First-principles data

When IrLaSb [Pnma] (compare: mixture) is calculated with RPBE, the GGA-RPBE energy gap is 0.00 eV.

When HNaO [P21] is calculated with r²SCAN+rVV10, the magnetic moment is 0.00 μ_B/atom.

When the Pt3Al overlayer on Re/Rh(111) (+2% strain, 50 °C) is calculated with PBE, the centre of gravity of the d band is -3.02 eV, the minimum exchange energy with the second layer is 0.58 eV, the adsorption energy per adsorbed CO is -1.39 eV, the frequency of the M–CO stretching mode for atop-bound CO is 454 1/cm and the C–O stretching frequency of atop CO is 2058 1/cm.

When CsCu5Se3 [Pmma] is calculated with r2SCAN, the average volume per atom is 20.6 Å3/atom. Experimentally, CsCu5Se3 (Pmma) has a volume of 20.49 Å³/atom (300 K, diffraction).